1. tetragonal Hf2ZnMgIr4 (space group I4/mmm): r²SCAN volume 15.6 Å³ per atom
2. CaPb2Te3 (space group Immm), +1% uniaxial strain along [010], other dimensions held: r²SCAN mean electron effective mass 0.18 electron masses
3. orthorhombic CuCoO4 (space group Cmmm), same cell size and shape as IrCuO4: GGA-PBEsol (remark: doubtful) bulk modulus 62 GPa
4. orthorhombic AlCo3Rh3Ta (space group Amm2): GGA-PBEsol bulk modulus 255 GPa
5. hexagonal AlTi3 (space group P63/mmc), biaxially strained by -0.5% in the (11-20) plane: N12 energy relative to the unstrained cell 0.641 meV/atom, mean in-plane stress, positive in tension -1.023 GPa
6. Ba2MoWO6 (space group Fm-3m): BLYP density of states within about 0.2 eV of the Fermi level 0.332 states/eV per atom, spin polarisation near the Fermi level 11.21 %, largest spin moment on one atom 1.244 μB
7. tetragonal AlLuZnSe4 (space group I-4): GGA-PBEsol bulk modulus 23 GPa
8. monoclinic VTiHfSe6 (space group Cm), -1.5% uniaxial deformation along [010]: BEEF-vdW density of states within about 0.2 eV of the Fermi level 0.477 states/eV per atom, spin polarisation near the Fermi level 75.98 %, largest spin moment on one atom 1.263 μB, energy relative to the unstrained cell 1.653 meV/atom, uniaxial stress, positive in tension -1.401 GPa
9. tetragonal Cu3AgCo2 (space group P4/mmm): r²SCAN volume 12.4 Å³ per atom
10. rhombohedral Mg7Se5Te2 (space group R3m): GGA-PBEsol mean electron effective mass 0.18 electron masses
11. CaAsP2 (space group P-1): HSE calculated smallest direct gap 1.473 eV, shear modulus (Hill average) 31.47 GPa, Young's modulus (Hill average) 78.63 GPa, Poisson's ratio (Hill average) 0.249, longitudinal speed of sound in a polycrystal 5.252 km/s, transverse speed of sound in a polycrystal 3.034 km/s
12. tetragonal In2MgGeN4 (space group I-42m): GGA-PBEsol mean electron effective mass 0.11 electron masses
13. orthorhombic AgCuLa2Ca2O8 (space group Amm2): BEEF-vdW density of states within about 0.4 eV of the Fermi level 0.231 states/eV per atom
14. TaTiW4 (space group C2/m): PET-MAD-S 1.6 (machine-learned potential) volume 16.3 Å³ per atom
15. monoclinic VSi2C3 (space group Cm): optB86b-vdW density of states within about 0.4 eV of the Fermi level 0.413 states/eV per atom, spin polarisation near the Fermi level 42.50 %, largest spin moment on one atom 0.866 μB
16. tetragonal Ga5InFe2Lu8 (space group I4/mmm): r²SCAN density of states within about 0.4 eV of the Fermi level 0.399 states/eV per atom
17. trigonal Mn3Si2Te6 (space group P-31c): GGA-PBEsol (remark: not the ground state) net magnetic moment 1.15 μB per atom
18. tetragonal BiBaSe2F (space group P4/nmm), under uniaxial strain of +1.5% in the [110] direction, other dimensions fixed: GGA-PBEsol calculated smallest direct gap 0.569 eV
19. BaRu3Ni2 (space group P6/mmm): HSE formation energy 0.48 eV per atom
20. orthorhombic InHf5 (space group Cmmm): GGA-PBEsol volume 21.2 Å³ per atom
21. cubic CuCo7 (space group Fm-3m), same cell size and shape as Pd7Cu: SevenNet-0 (machine-learned potential) bulk modulus 33 GPa
22. beta-Sn (space group I41/amd), +6.75% shear strain between [110] and [001]: revTPSS density of states within about 0.2 eV of the Fermi level 0.475 states/eV per atom, mean Fermi velocity 12.72 10⁵ m/s, energy relative to the unstrained cell 7.652 meV/atom, shear stress 1.390 GPa
23. K2Ge2F4ICl (space group Pm): HSE calculated band gap 4.22 eV
24. triclinic PdCo2Se4 (space group P-1), P-1 ordering: r²SCAN formation energy -0.26 eV per atom
25. trigonal Hg2Mg2SSe3 (space group P3m1): DFT-LDA formation energy -0.75 eV per atom
26. cubic PtSrF6 (space group Fm-3m): DFT-LDA (remark: doubtful) mean electron effective mass 1.33 electron masses
27. monoclinic Pb5Mg2S5Se2 (space group Cm): TASK onset of strong absorption (10 per μm) 3.009 eV, reflectance at 589 nm 27.74 %, refractive index at 589 nm 3.225, extinction coefficient at 589 nm 0.011, refractive index at 193 nm 1.194, extinction coefficient at 193 nm 1.837
28. monoclinic C12H30I4N2 (space group C2/m): WC (remark: doubtful: it relaxed to a cell whose proportions differ from the given one's by over 8%) volume 11.9 Å³ per atom [lab value: volume = 11.72 Å³/atom (295 K, diffraction)]
29. C5H12Cl2N4OZn (space group P-1), at 6 GPa: r²SCAN+D3(BJ) volume 8.2 Å³ per atom [lab value: C5H12Cl2N4OZn (P-1) at ambient pressure: volume = 11.14 Å³/atom (100 K, diffraction)]
30. hexagonal TlSb2 (space group P6/mmm), same cell size and shape as TlBi2: DFT-LDA calculated band gap 0.00 eV
31. cubic PbCoIrMn (space group F-43m): HSE volume 16.0 Å³ per atom
32. V2CoNi2Si4 (space group P3m1): PBEsol+SOC density of states within about 0.2 eV of the Fermi level 0.595 states/eV per atom, largest spin moment on one atom 0.561 μB, largest orbital moment on one atom, in size 0.017 μB